Relaxed structures from a DFT study of Be on Hf's site in HfSiO4 (I41/amd)

They can include metastable forms and reference structures, such as a clean host or a free molecule. Learned potentials proposed many of the starting structures, and made any amorphous part.

A periodic cell (BeHf15O64Si16, charge -1, net moment 1 μB), relaxed in HSE06 with forces of up to 0.22 eV/Å left:
96
Lattice="6.5812 -6.5812 5.9708 6.5812 6.5812 5.9708 -6.5812 -6.5812 5.9708" pbc="T T T"
O -1.221 -1.612 2.656
O 1.215 -1.617 2.666
Si -0.01 -1.631 3.725
Hf 3.316 1.643 3.733
O 3.28 -2.858 4.157
O 3.305 -0.442 4.151
O -0.033 -2.845 4.799
O -0.035 -0.42 4.799
Hf -0.002 -4.925 5.228
Si 3.294 -1.647 5.254
O -4.496 -4.948 5.627
O -2.077 -4.943 5.646
O 2.084 -4.945 5.643
O 4.512 -4.927 5.645
O 2.065 1.639 5.643
O 4.48 1.659 5.632
O 2.001 -1.633 6.26
O 4.41 -1.667 6.393
Si -3.29 -4.949 6.717
Si 3.296 -4.941 6.717
Hf -0.039 -1.652 6.713
Si 3.283 1.647 6.712
Hf 6.588 4.925 6.711
O 6.581 -6.127 7.117
O -0.01 -3.73 7.112
O 6.705 -3.704 7.083
O 6.581 0.512 7.103
O 0 -6.152 7.164
O 6.58 2.937 7.201
O -3.289 -6.162 7.791
O 3.302 -6.155 7.791
O -3.3 -3.736 7.79
O 3.266 -3.737 7.793
O 3.256 0.448 7.801
O 3.293 2.86 7.786
Hf 3.241 -1.647 8.127
Hf -3.282 -8.232 8.226
Hf 3.288 -8.229 8.2
Si 0.003 -4.923 8.225
Si 6.615 -4.898 8.181
Si 6.582 1.652 8.199
O -1.205 -8.308 8.637
O 1.216 -8.273 8.6
O -1.226 -1.67 8.624
O 1.192 -1.67 8.612
O 7.872 -1.656 8.748
O 5.297 -1.684 8.834
O 5.383 -4.88 9.241
O -1.232 -4.884 9.262
O 1.241 -4.868 9.256
O 7.803 -4.93 9.284
O 5.373 1.642 9.303
O 7.788 1.661 9.308
Si 0.017 -8.205 9.712
Hf 3.278 -4.93 9.693
Si -0.012 -1.693 9.701
Hf 3.302 1.635 9.695
Hf 9.855 1.648 9.701
Si 6.682 -1.635 9.759
O 3.302 -9.447 10.101
O 3.247 -7.021 10.129
O 9.897 -2.859 10.128
O 3.348 -2.841 10.102
O 3.29 -0.426 10.118
O 9.91 -0.421 10.129
O 0.024 -6.892 10.57
O 0.116 -9.442 10.777
O -0.004 -2.874 10.8
O 6.576 -2.855 10.81
O -0.004 -0.454 10.756
O 6.599 -0.421 10.817
Hf -0.008 -11.573 11.166
Si 3.256 -8.249 11.188
Hf 6.581 -4.94 11.181
Si 3.306 -1.637 11.191
Si 9.887 -1.642 11.192
Hf -0.001 -5.025 11.267
O 2.104 -4.895 11.593
O 4.513 -4.943 11.604
Be 0.651 -9.075 12.229
O 2.036 -8.371 12.259
O 4.46 -8.209 12.268
O 2.09 -1.65 12.264
O 4.51 -1.637 12.279
O 8.664 -1.645 12.258
O 11.087 -1.635 12.277
Si 3.296 -4.938 12.681
Hf 6.585 -1.647 12.719
O 6.561 -6.16 13.103
O 6.586 -3.742 13.095
O 3.28 -6.155 13.751
O 3.298 -3.731 13.767
Hf 3.26 -8.237 14.185
Si 6.578 -4.947 14.173
O 7.789 -4.961 15.248
O 5.369 -4.931 15.256

A periodic cell (BeHf15O64Si16, charge -2), relaxed in HSE06 with forces of up to 0.14 eV/Å left:
96
Lattice="6.5812 -6.5812 5.9708 6.5812 6.5812 5.9708 -6.5812 -6.5812 5.9708" pbc="T T T"
O -1.23 -1.6 2.663
O 1.208 -1.605 2.674
Si -0.017 -1.625 3.736
Hf 3.311 1.642 3.735
O 3.265 -2.859 4.136
O 3.298 -0.438 4.134
O -0.042 -2.853 4.793
O -0.044 -0.407 4.801
Hf -0.002 -4.943 5.222
Si 3.273 -1.647 5.239
O -4.503 -4.928 5.635
O -2.079 -4.936 5.646
O 2.086 -4.939 5.644
O 4.514 -4.921 5.644
O 2.068 1.636 5.644
O 4.485 1.657 5.632
O 1.985 -1.63 6.23
O 4.423 -1.674 6.333
Si -3.292 -4.939 6.718
Si 3.299 -4.935 6.72
Hf -0.017 -1.648 6.723
Si 3.287 1.643 6.715
Hf 6.586 4.934 6.723
O 6.574 -6.118 7.121
O -0.01 -3.734 7.109
O 6.696 -3.698 7.078
O 6.599 0.521 7.088
O -0.003 -6.155 7.16
O 6.573 2.949 7.215
O -3.288 -6.156 7.786
O 3.299 -6.155 7.789
O -3.299 -3.733 7.798
O 3.28 -3.736 7.8
O 3.268 0.449 7.806
O 3.295 2.863 7.783
Hf -3.29 -8.231 8.22
Hf 3.284 -8.227 8.209
Si 0 -4.924 8.221
Si 6.608 -4.884 8.184
Hf 3.397 -1.647 8.156
Si 6.582 1.651 8.197
O -1.215 -8.305 8.625
O 1.213 -8.272 8.593
O -1.215 -1.667 8.633
O 1.218 -1.664 8.605
O 7.896 -1.661 8.791
O 5.258 -1.646 8.843
O 5.379 -4.874 9.247
O -1.236 -4.881 9.257
O 1.238 -4.877 9.255
O 7.804 -4.925 9.279
O 5.371 1.637 9.299
O 7.79 1.657 9.304
Si 0.009 -8.202 9.699
Hf 3.275 -4.915 9.7
Si 0.018 -1.685 9.694
Si 6.588 -1.634 9.695
Hf 3.302 1.625 9.697
Hf 9.853 1.652 9.7
O 3.296 -9.449 10.106
O 3.24 -7.02 10.133
O 9.919 -2.866 10.142
O 9.928 -0.412 10.142
O 3.246 -2.878 10.152
O 3.235 -0.405 10.157
O 0.017 -6.884 10.556
O 0.105 -9.431 10.777
O 0.01 -2.866 10.806
O 6.6 -2.851 10.814
O 0.008 -0.445 10.761
O 6.603 -0.425 10.816
Hf -0.005 -11.557 11.171
Si 3.256 -8.248 11.198
Hf 6.58 -4.915 11.181
Si 3.282 -1.644 11.191
Si 9.89 -1.64 11.196
Hf 0.001 -5.019 11.259
O 2.095 -4.923 11.602
O 4.512 -4.945 11.61
Be 0.609 -9.027 12.253
O 2.027 -8.36 12.262
O 4.462 -8.211 12.274
O 2.082 -1.638 12.294
O 4.499 -1.645 12.271
O 8.674 -1.641 12.267
O 11.092 -1.632 12.283
Si 3.293 -4.946 12.683
Hf 6.583 -1.649 12.676
O 6.561 -6.151 13.107
O 6.584 -3.734 13.098
O 3.284 -6.155 13.762
O 3.291 -3.732 13.761
Hf 3.233 -8.234 14.203
Si 6.578 -4.94 14.175
O 5.367 -4.923 15.258
O 7.79 -4.945 15.252

A periodic cell (BeHf15O64Si16, charge -1, net moment 1 μB), relaxed in HSE06 with forces of up to 0.18 eV/Å left:
96
Lattice="6.5812 -6.5812 5.9708 6.5812 6.5812 5.9708 -6.5812 -6.5812 5.9708" pbc="T T T"
O -1.213 -1.604 2.686
O 1.236 -1.601 2.671
Si 0.02 -1.626 3.74
Hf 3.306 1.652 3.732
O 3.292 -2.862 4.132
O 3.347 -0.436 4.159
O 0.024 -2.848 4.805
O 0.027 -0.414 4.815
Hf 0.008 -4.948 5.225
Si 3.323 -1.662 5.224
O -4.507 -4.916 5.634
O -2.079 -4.941 5.646
O 2.091 -4.937 5.643
O 4.509 -4.927 5.635
O 2.083 1.638 5.634
O 4.495 1.654 5.629
Be 5.931 -2.486 6.274
O 4.548 -1.777 6.291
O 2.119 -1.626 6.299
Si -3.296 -4.921 6.714
Si 3.3 -4.94 6.721
Hf 0.05 -1.65 6.729
Si 3.298 1.636 6.712
Hf 6.601 4.932 6.736
O 6.597 -6.121 7.123
O 0.014 -3.73 7.111
O 6.479 -3.701 7.076
O 6.604 0.515 7.085
O 0.017 -6.155 7.157
O 6.591 2.943 7.218
O -3.328 -3.672 7.745
O 3.295 -6.157 7.792
O -3.292 -6.125 7.8
O 3.309 -3.731 7.798
O 3.307 0.425 7.79
O 3.301 2.849 7.792
Hf -3.27 -8.221 8.206
Hf 3.295 -8.232 8.2
Si 0.004 -4.924 8.22
Si 6.562 -4.887 8.186
Hf 3.378 -1.652 8.231
Si 6.596 1.645 8.198
O -1.202 -8.263 8.594
O 1.234 -8.313 8.63
O -1.183 -1.666 8.632
O 1.242 -1.67 8.629
O 5.297 -1.664 8.782
O 7.941 -1.642 8.82
O -1.243 -4.868 9.243
O 7.793 -4.873 9.249
O 1.239 -4.876 9.259
O 5.365 -4.922 9.281
O 5.383 1.642 9.302
O 7.803 1.641 9.305
Si 0.003 -8.205 9.698
Hf 3.276 -4.909 9.705
Si 0.029 -1.69 9.709
Si 6.608 -1.635 9.684
Hf 3.319 1.628 9.695
Hf 9.864 1.646 9.702
O 3.339 -9.454 10.126
O 3.287 -7.002 10.131
O 3.263 -2.86 10.142
O 9.951 -2.865 10.149
O 3.253 -0.415 10.14
O 9.962 -0.415 10.155
O 0.019 -6.889 10.562
O -0.109 -9.436 10.776
O 0.02 -2.87 10.817
O 6.593 -2.848 10.808
O 0.023 -0.451 10.771
O 6.589 -0.429 10.81
Hf 0.014 -11.569 11.166
Si 3.404 -8.226 11.157
Hf 6.587 -4.911 11.183
Si 3.291 -1.638 11.2
Si 9.906 -1.644 11.209
Hf 0.008 -5.016 11.257
O 2.106 -4.918 11.6
O 4.521 -4.943 11.62
O 2.074 -8.272 12.216
O 4.545 -8.211 12.272
O 2.093 -1.63 12.293
O 4.505 -1.637 12.27
O 8.685 -1.644 12.273
O 11.101 -1.638 12.304
Si 3.301 -4.939 12.686
Hf 6.589 -1.649 12.675
O 6.607 -6.157 13.109
O 6.586 -3.735 13.096
O 3.28 -6.167 13.747
O 3.301 -3.73 13.767
Hf 3.271 -8.215 14.249
Si 6.59 -4.942 14.174
O 5.373 -4.963 15.246
O 7.801 -4.923 15.256

A periodic cell (BeHf15O64Si16, charge +3, net moment 1 μB), relaxed in HSE06 with forces of up to 0.21 eV/Å left:
96
Lattice="6.5812 -6.5812 5.9708 6.5812 6.5812 5.9708 -6.5812 -6.5812 5.9708" pbc="T T T"
O -1.222 -1.457 2.602
O 1.219 -1.469 2.592
Si 0.002 -1.56 3.637
Hf 3.284 1.677 3.722
O 0.005 -3.135 4.106
O 3.248 -2.834 4.132
O 3.307 -0.392 4.128
O 0.035 -0.59 4.905
Si 3.248 -1.603 5.156
Hf 0.007 -5.082 5.307
O -4.483 -4.919 5.639
O 4.508 -4.892 5.645
O 2.108 1.647 5.643
O -2.053 -4.908 5.653
O 2.075 -4.919 5.66
O 4.57 1.635 5.696
O 4.606 -1.573 6.225
O 5.898 -0.967 6.173
O 2.158 -1.672 6.335
Si -3.274 -4.922 6.721
Si 3.3 -4.899 6.728
Si 3.315 1.649 6.737
Hf 6.571 5.066 6.714
Hf 0.001 -1.563 6.83
O 6.572 -6.059 7.112
O 0.03 -3.675 7.059
O 6.706 -3.653 7.123
O -0.023 -6.126 7.192
O 6.577 2.893 7.216
O -3.252 -6.133 7.796
O 3.283 -6.107 7.818
O -3.299 -3.715 7.811
O 3.331 -3.677 7.797
O 3.282 0.416 7.79
O 3.313 2.867 7.81
Hf -3.295 -8.216 8.17
Hf 3.286 -8.199 8.218
Si 0.005 -4.86 8.199
Si 6.613 -4.855 8.207
Hf 3.285 -1.625 8.285
O -1.208 -1.61 8.642
O 1.208 -1.601 8.648
O -1.224 -8.302 8.663
O 1.2 -8.1 8.7
Si 6.585 2.332 8.714
O 5.327 -1.613 8.773
O 7.823 -1.611 8.772
O 1.194 -4.878 9.312
O 5.398 -4.903 9.292
O 7.793 -4.949 9.317
O -1.193 -4.819 9.296
O 5.347 1.487 9.266
O 7.826 1.491 9.268
Si -0.019 -8.305 9.709
Hf 3.316 -4.941 9.703
Si -0.005 -1.574 9.714
Hf 3.296 1.648 9.712
Hf 9.875 1.637 9.706
Si 6.571 -1.653 9.769
O 3.34 -9.425 10.1
O 3.254 -2.865 10.138
O 9.867 -2.844 10.134
O 3.294 -0.44 10.135
O 9.865 -0.428 10.133
O 3.28 -7.003 10.161
O 0.18 -9.456 10.79
O 6.586 -2.872 10.825
O 0 -2.769 10.806
O -0.009 -0.389 10.792
O -0.37 -7.028 10.869
O 6.584 -0.484 10.886
Hf -0.01 -4.713 11.145
Hf 0 -11.529 11.192
Si 3.31 -8.242 11.207
Hf 6.587 -4.92 11.212
Si 3.292 -1.651 11.213
Si 9.856 -1.634 11.218
O 4.463 -4.924 11.605
O 1.975 -5.013 11.681
Be 0.689 -9.052 12.28
O 2.068 -8.319 12.281
O 4.534 -8.262 12.282
O 4.503 -1.655 12.293
O 2.066 -1.632 12.265
O 8.654 -1.637 12.316
O 11.084 -1.628 12.272
Si 3.25 -4.954 12.699
Hf 6.58 -1.657 12.738
O 6.571 -6.119 13.116
O 6.613 -3.709 13.124
O 3.334 -6.174 13.76
O 3.235 -3.731 13.767
Hf 3.291 -8.222 14.195
Si 6.59 -4.91 14.203
O 7.803 -4.958 15.264
O 5.377 -4.891 15.273

A periodic cell (BeHf15O64Si16, charge +2), relaxed in DD-RSH-CAM with forces of up to 0.22 eV/Å left:
96
Lattice="6.5812 -6.5812 5.9708 6.5812 6.5812 5.9708 -6.5812 -6.5812 5.9708" pbc="T T T"
O 1.213 -1.461 2.594
O -1.219 -1.447 2.606
Si 0.001 -1.55 3.634
Hf 3.275 1.688 3.726
O 0.002 -3.115 4.096
O 3.249 -2.821 4.13
O 3.297 -0.39 4.119
O 0.038 -0.596 4.9
Si 3.245 -1.592 5.149
Hf 0.007 -5.11 5.301
O -4.475 -4.905 5.643
O 2.121 1.646 5.649
O -2.061 -4.916 5.666
O 2.083 -4.921 5.674
O 4.502 -4.877 5.656
O 4.572 1.63 5.703
O 5.88 -0.979 6.132
O 4.6 -1.549 6.194
O 2.175 -1.663 6.328
Si -3.277 -4.915 6.727
Si 3.301 -4.895 6.737
Si 3.321 1.648 6.741
Hf 6.567 5.075 6.724
Hf -0.007 -1.555 6.852
O 6.572 -6.052 7.118
O 0.027 -3.692 7.069
O 6.714 -3.674 7.106
O -0.02 -6.128 7.188
O 6.574 2.903 7.233
O -3.259 -6.124 7.792
O 3.283 -6.101 7.818
O -3.296 -3.723 7.82
O 3.319 -3.691 7.814
O 3.292 0.435 7.804
O 3.315 2.863 7.804
Hf -3.298 -8.213 8.173
Hf 3.282 -8.199 8.222
Si 0.004 -4.869 8.198
Si 6.613 -4.85 8.205
Hf 3.346 -1.623 8.321
O -1.219 -8.307 8.646
O 1.19 -8.115 8.691
O -1.21 -1.599 8.651
O 1.191 -1.597 8.656
Si 6.583 2.361 8.73
O 5.258 -1.642 8.817
O 7.859 -1.646 8.776
O 1.182 -4.891 9.313
O 5.405 -4.897 9.287
O 7.786 -4.937 9.312
O -1.188 -4.834 9.294
O 5.355 1.519 9.287
O 7.819 1.528 9.289
Si -0.025 -8.318 9.694
Hf 3.32 -4.933 9.704
Si 6.572 -1.658 9.691
Si -0.013 -1.568 9.715
Hf 3.292 1.644 9.714
Hf 9.877 1.632 9.715
O 3.352 -9.42 10.094
O 3.278 -7.009 10.158
O 3.198 -2.869 10.172
O 9.917 -2.847 10.166
O 3.232 -0.431 10.166
O 9.903 -0.418 10.165
O 0.173 -9.452 10.785
O -0.382 -7.046 10.842
O 6.586 -2.865 10.813
O -0.008 -2.762 10.808
O -0.011 -0.392 10.8
O 6.586 -0.491 10.856
Hf -0.015 -4.703 11.14
Hf 0.001 -11.522 11.197
Si 3.324 -8.246 11.203
Hf 6.587 -4.894 11.207
Si 3.27 -1.647 11.219
Si 9.869 -1.631 11.224
O 4.443 -4.928 11.609
O 1.97 -5.007 11.687
Be 0.694 -9.041 12.298
O 2.081 -8.335 12.25
O 4.538 -8.257 12.267
O 2.065 -1.63 12.285
O 4.481 -1.648 12.288
O 8.67 -1.634 12.314
O 11.079 -1.621 12.29
Si 3.239 -4.954 12.704
Hf 6.58 -1.669 12.679
O 6.57 -6.101 13.116
O 6.607 -3.713 13.118
O 3.314 -6.159 13.771
O 3.237 -3.735 13.765
Hf 3.205 -8.216 14.228
Si 6.587 -4.905 14.2
O 5.384 -4.885 15.271
O 7.791 -4.943 15.261

A periodic cell (BeHf15O64Si16, charge +1, net moment 1 μB), relaxed in DD-RSH-CAM with forces of up to 0.22 eV/Å left:
96
Lattice="6.5812 -6.5812 5.9708 6.5812 6.5812 5.9708 -6.5812 -6.5812 5.9708" pbc="T T T"
O -1.222 -1.444 2.581
O 1.193 -1.447 2.593
Si -0.021 -1.524 3.635
Hf 3.274 1.633 3.742
O -0.028 -3.096 4.088
O 3.203 -2.852 4.106
O 3.249 -0.443 4.141
O -0.074 -0.524 4.861
Si 3.168 -1.663 5.219
Hf -0.002 -5.092 5.313
O 2.113 1.639 5.647
O -4.485 -4.913 5.652
O -2.068 -4.937 5.673
O 2.072 -4.945 5.673
O 4.493 -4.893 5.662
O 4.572 1.606 5.704
O 6.54 -0.658 6.106
O 1.863 -1.732 6.158
O 4.301 -1.646 6.324
Si -3.284 -4.932 6.735
Si 3.286 -4.921 6.739
Si 3.316 1.635 6.737
Hf 6.582 5.093 6.713
Hf -0.027 -1.551 6.842
O 6.564 -6.033 7.116
O -0.021 -3.71 7.076
O 6.714 -3.653 7.11
O -0.012 -6.134 7.196
O 6.568 2.915 7.236
O -3.269 -6.139 7.807
O 3.281 -6.131 7.814
O -3.288 -3.748 7.835
O 3.26 -3.739 7.831
O 3.233 0.444 7.815
O 3.326 2.86 7.786
Hf -3.305 -8.223 8.211
Hf 3.292 -8.217 8.203
Si -0.009 -4.873 8.208
Si 6.606 -4.83 8.205
Hf 3.414 -1.645 8.195
O 1.212 -1.588 8.635
O -1.215 -8.241 8.696
O 1.206 -8.176 8.655
O -1.209 -1.596 8.676
Si 6.566 2.377 8.737
O 5.276 -1.644 8.841
O 7.876 -1.642 8.781
O -1.193 -4.858 9.313
O 1.176 -4.867 9.313
O 5.39 -4.871 9.276
O 7.778 -4.934 9.311
O 5.343 1.526 9.289
O 7.806 1.549 9.292
Si 0.013 -8.314 9.687
Hf 3.299 -4.928 9.704
Si 6.59 -1.655 9.699
Si 0.021 -1.55 9.703
Hf 3.282 1.607 9.714
Hf 9.862 1.636 9.715
O 3.364 -9.439 10.081
O 3.258 -7.028 10.162
O 3.227 -2.893 10.186
O 9.918 -2.872 10.165
O 3.257 -0.43 10.174
O 9.902 -0.429 10.158
O 0.151 -9.412 10.813
O -0.038 -6.943 10.798
O 6.602 -2.862 10.821
O 0.013 -2.743 10.802
O 0.011 -0.372 10.796
O 6.6 -0.482 10.862
Hf -0.008 -11.497 11.208
Si 3.333 -8.272 11.196
Hf 6.573 -4.902 11.204
Hf -0.012 -4.684 11.155
Si 3.287 -1.656 11.21
Si 9.877 -1.646 11.21
O 4.446 -4.942 11.61
O 1.975 -4.995 11.689
Be 0.662 -8.979 12.315
O 2.12 -8.403 12.265
O 4.537 -8.275 12.264
O 4.494 -1.656 12.3
O 2.075 -1.634 12.285
O 8.677 -1.646 12.298
O 11.093 -1.63 12.269
Si 3.243 -4.961 12.703
Hf 6.582 -1.661 12.677
O 6.555 -6.086 13.121
O 6.583 -3.701 13.127
O 3.307 -6.171 13.765
O 3.248 -3.744 13.763
Hf 3.226 -8.242 14.23
Si 6.575 -4.895 14.206
O 5.375 -4.872 15.281
O 7.776 -4.906 15.272

A periodic cell (BeHf15O64Si16), relaxed in DD-RSH-CAM with forces of up to 0.16 eV/Å left:
96
Lattice="6.5812 -6.5812 5.9708 6.5812 6.5812 5.9708 -6.5812 -6.5812 5.9708" pbc="T T T"
O -1.183 -1.726 2.667
O 1.24 -1.702 2.713
Si 0.004 -1.681 3.75
Hf 3.287 1.637 3.743
O 3.374 -2.831 4.191
O 3.299 -0.431 4.168
O -0.038 -0.482 4.835
O -0.029 -2.857 4.863
Hf 0.001 -4.962 5.227
Si 3.343 -1.617 5.258
O -4.467 -4.944 5.642
O 2.081 -4.886 5.633
O 4.487 -4.943 5.622
O 4.515 1.616 5.638
O -2.073 -4.915 5.663
O 2.099 1.639 5.651
O 2.108 -1.665 6.315
O 4.526 -1.484 6.35
Si -3.282 -4.923 6.734
Si 3.296 -4.909 6.697
Hf 0.055 -1.657 6.718
Si 3.309 1.632 6.719
Hf 6.624 4.923 6.741
O 0.047 -6.144 7.121
O 6.59 -3.863 7.093
O 6.422 0.416 7.119
O 6.614 2.812 7.119
O 6.605 -6.265 7.228
O -0.02 -3.731 7.17
Be 5.712 -0.963 7.199
O 3.293 -6.122 7.747
O -3.276 -6.141 7.804
O -3.297 -3.739 7.838
O 3.317 -3.705 7.786
O 3.311 0.431 7.804
O 3.33 2.841 7.778
Hf 3.333 -8.229 8.142
Hf -3.255 -8.221 8.247
Si 0.027 -4.959 8.216
Si 6.601 -4.976 8.207
Si 6.555 1.619 8.212
Hf 3.268 -1.642 8.261
O 1.252 -8.314 8.511
O 1.219 -1.652 8.633
O -1.164 -1.644 8.59
O 5.404 -1.517 8.634
O -1.151 -8.109 8.672
O 7.942 -1.647 8.756
O -1.151 -5.044 9.329
O 5.396 -4.96 9.302
O 7.791 -4.979 9.32
O 1.237 -4.916 9.284
O 7.771 1.619 9.272
O 5.365 1.654 9.299
Si 0.103 -8.409 9.629
Hf 3.332 -4.914 9.674
Si 0.01 -1.637 9.708
Si 6.655 -1.646 9.672
Hf 9.9 1.649 9.705
Hf 3.26 1.653 9.709
O 3.345 -6.985 9.986
O 3.173 -9.401 10.076
O 3.327 -2.835 10.134
O 3.294 -0.441 10.145
O 9.994 -2.869 10.158
O 9.967 -0.433 10.156
O -0.029 -9.666 10.512
O 0.569 -7.196 10.741
O 0.012 -2.874 10.758
O 6.56 -2.853 10.757
O 0.019 -0.47 10.807
O 6.602 -0.454 10.782
Si 3.06 -8.134 11.048
Hf 0.031 -4.885 11.201
Hf 6.58 -4.943 11.194
Si 3.319 -1.639 11.226
Si 9.937 -1.649 11.205
Hf 0.002 -11.499 11.271
O 1.504 -7.81 11.623
O 4.489 -4.956 11.622
O 2.089 -4.932 11.624
O 8.705 -1.656 12.226
O 4.002 -8.219 12.318
O 2.116 -1.669 12.299
O 11.123 -1.659 12.291
O 4.522 -1.639 12.302
Si 3.292 -4.943 12.708
Hf 6.614 -1.656 12.652
O 6.59 -6.173 13.075
O 6.563 -3.755 13.108
O 3.231 -6.14 13.787
O 3.315 -3.726 13.781
Si 6.58 -4.979 14.18
Hf 3.306 -8.219 14.304
O 5.346 -5.052 15.201
O 7.816 -5.033 15.206

A periodic cell (BeHf15O64Si16, charge -1, net moment 1 μB), relaxed in DD-RSH-CAM with forces of up to 0.16 eV/Å left:
96
Lattice="6.5812 -6.5812 5.9708 6.5812 6.5812 5.9708 -6.5812 -6.5812 5.9708" pbc="T T T"
O -1.217 -1.605 2.659
O 1.209 -1.611 2.671
Si -0.012 -1.626 3.726
Hf 3.317 1.642 3.737
O 3.269 -2.852 4.156
O 3.292 -0.448 4.151
O -0.036 -2.837 4.794
O -0.037 -0.421 4.796
Hf -0.001 -4.922 5.23
Si 3.269 -1.646 5.248
O -4.486 -4.948 5.625
O -2.083 -4.943 5.646
O 2.092 -4.943 5.647
O 4.507 -4.928 5.648
O 2.07 1.636 5.647
O 4.474 1.656 5.634
O 1.984 -1.634 6.254
O 4.362 -1.666 6.397
Si -3.289 -4.95 6.716
Si 3.298 -4.941 6.718
Hf -0.053 -1.65 6.707
Si 3.282 1.645 6.712
Hf 6.589 4.929 6.717
O 6.583 -6.121 7.116
O -0.011 -3.736 7.114
O 6.723 -3.721 7.071
O 6.583 0.548 7.112
O 0.001 -6.144 7.163
O 6.581 2.948 7.216
O -3.288 -6.155 7.788
O 3.303 -6.149 7.79
O -3.297 -3.746 7.79
O 3.263 -3.742 7.791
O 3.256 0.45 7.798
O 3.294 2.852 7.782
Hf 3.215 -1.647 8.123
Hf -3.284 -8.233 8.228
Hf 3.291 -8.231 8.199
Si 0.003 -4.923 8.225
Si 6.621 -4.899 8.179
Si 6.584 1.674 8.212
O -1.2 -8.303 8.639
O 1.211 -8.267 8.598
O -1.224 -1.671 8.627
O 1.172 -1.671 8.61
O 7.876 -1.654 8.75
O 5.314 -1.708 8.851
O 5.394 -4.873 9.235
O -1.226 -4.885 9.257
O 1.236 -4.87 9.252
O 7.8 -4.929 9.281
O 5.379 1.648 9.307
O 7.785 1.672 9.313
Si 0.019 -8.204 9.709
Hf 3.278 -4.925 9.69
Si -0.019 -1.694 9.704
Hf 3.302 1.631 9.69
Hf 9.857 1.65 9.703
Si 6.712 -1.635 9.776
O 3.307 -9.445 10.097
O 3.25 -7.029 10.129
O 9.9 -2.853 10.13
O 3.342 -2.835 10.101
O 3.292 -0.434 10.117
O 9.909 -0.427 10.132
O 0.025 -6.895 10.561
O 0.127 -9.436 10.772
O -0.004 -2.868 10.8
O 6.589 -2.848 10.819
O -0.005 -0.461 10.755
O 6.605 -0.425 10.822
Hf -0.009 -11.576 11.162
Si 3.266 -8.253 11.181
Hf 6.581 -4.937 11.184
Si 3.303 -1.639 11.188
Si 9.887 -1.642 11.192
Hf -0.002 -5.035 11.265
O 2.11 -4.902 11.593
O 4.506 -4.943 11.603
Be 0.682 -9.099 12.218
O 2.057 -8.389 12.249
O 4.456 -8.211 12.266
O 2.098 -1.646 12.264
O 4.503 -1.64 12.273
O 8.674 -1.644 12.26
O 11.082 -1.635 12.275
Si 3.297 -4.94 12.679
Hf 6.583 -1.65 12.726
O 6.559 -6.154 13.106
O 6.585 -3.748 13.1
O 3.281 -6.15 13.749
O 3.297 -3.74 13.764
Hf 3.254 -8.238 14.185
Si 6.577 -4.947 14.174
O 7.782 -4.967 15.247
O 5.375 -4.935 15.255

A periodic cell (BeHf15O64Si16, charge -2), relaxed in DD-RSH-CAM with forces of up to 0.14 eV/Å left:
96
Lattice="6.5812 -6.5812 5.9708 6.5812 6.5812 5.9708 -6.5812 -6.5812 5.9708" pbc="T T T"
O -1.225 -1.597 2.664
O 1.196 -1.602 2.674
Si -0.021 -1.62 3.735
Hf 3.314 1.641 3.734
O 3.251 -2.851 4.134
O 3.28 -0.446 4.133
O -0.048 -2.838 4.792
O -0.049 -0.409 4.796
Hf -0.002 -4.938 5.226
Si 3.244 -1.647 5.234
O -4.49 -4.934 5.633
O -2.084 -4.936 5.65
O 2.096 -4.938 5.648
O 4.507 -4.924 5.647
O 2.076 1.636 5.648
O 4.477 1.653 5.632
O 1.966 -1.63 6.218
O 4.376 -1.674 6.33
Si -3.29 -4.943 6.718
Si 3.301 -4.935 6.722
Hf -0.021 -1.645 6.733
Si 3.288 1.641 6.715
Hf 6.585 4.94 6.715
O 6.576 -6.112 7.124
O -0.011 -3.741 7.111
O 6.722 -3.723 7.064
O 6.599 0.567 7.093
O -0.002 -6.145 7.159
O 6.574 2.965 7.226
O -3.288 -6.15 7.784
O 3.301 -6.146 7.789
O -3.299 -3.745 7.798
O 3.284 -3.745 7.801
O 3.274 0.456 7.805
O 3.294 2.855 7.779
Hf -3.292 -8.231 8.221
Hf 3.282 -8.226 8.204
Si 0.001 -4.925 8.219
Si 6.615 -4.887 8.184
Hf 3.401 -1.649 8.154
Si 6.582 1.679 8.204
O -1.206 -8.299 8.632
O 1.204 -8.265 8.594
O -1.211 -1.666 8.638
O 1.209 -1.664 8.612
O 7.893 -1.666 8.806
O 5.262 -1.65 8.849
O 1.231 -4.88 9.249
O 5.391 -4.868 9.242
O -1.227 -4.887 9.253
O 7.8 -4.921 9.278
O 5.379 1.654 9.301
O 7.782 1.672 9.307
Si 0.012 -8.199 9.701
Hf 3.272 -4.912 9.699
Si 0.015 -1.685 9.694
Si 6.585 -1.633 9.7
Hf 3.303 1.621 9.697
Hf 9.853 1.652 9.701
O 3.301 -9.444 10.103
O 3.244 -7.033 10.135
O 9.917 -2.858 10.145
O 9.92 -0.42 10.144
O 3.25 -2.872 10.158
O 3.245 -0.415 10.161
O 0.022 -6.887 10.553
O 0.122 -9.427 10.772
O 0.008 -2.86 10.801
O 6.597 -2.84 10.817
O 0.007 -0.452 10.757
O 6.6 -0.429 10.815
Hf -0.004 -11.57 11.167
Si 3.265 -8.255 11.194
Hf 6.58 -4.912 11.185
Si 3.284 -1.646 11.194
Si 9.888 -1.64 11.197
Hf 0.004 -5.023 11.259
O 2.104 -4.927 11.602
O 4.504 -4.947 11.61
Be 0.655 -9.076 12.231
O 2.046 -8.388 12.256
O 4.457 -8.213 12.271
O 2.09 -1.638 12.292
O 4.49 -1.646 12.275
O 8.68 -1.641 12.265
O 11.083 -1.631 12.28
Si 3.293 -4.948 12.682
Hf 6.582 -1.648 12.678
O 6.56 -6.14 13.109
O 6.584 -3.741 13.104
O 3.279 -6.15 13.76
O 3.292 -3.743 13.757
Hf 3.231 -8.239 14.207
Si 6.578 -4.94 14.176
O 7.782 -4.949 15.25
O 5.375 -4.923 15.257
